Simulation summary

Compound, Space group, Case, Method, Result, measured
trigonal BaNiO2 (barium nickel oxide), No. 152, -, PET-OMat-S+D3(BJ) (machine-learned potential), mean atomic volume 16.9 Å³/atom, BaNiO2 (Cmcm): volume = 15.58 Å³/atom (diffraction)
(010)-oriented orthorhombic Ca-Y-Au compound Ca2YAu3 surface, No. 65, film 7.6 angstroms in thickness, HSE06, density of states within about 0.2 eV of the Fermi energy 0.562 states/eV per atom, -
(101)-oriented tetragonal La-Y-Sn compound La4YSn3 surface, No. 140, film 11.1 angstroms in thickness, TASK, density of states within about 0.2 eV of the Fermi energy 0.694 states/eV per atom, -
TaAl6, I4/mmm, "(001) surface, 14.3 Å film", PBEsol, density of states within about 0.2 eV of the Fermi energy 0.574 states/eV per atom, -